At the rev-vdW-DF2 level, CrSBr [Pmmn] shows a min. optical phonon freq. at Γ (imag. as negative) of 67.28 1/cm. At the DFT (PBEsol) level, Ga-I (remark: doubtful) shows a b lattice parameter of 7.575 Å. When it is measured, a = 4.511, b = 7.645, c = 4.517 Å (diffraction, on the paper's own axes).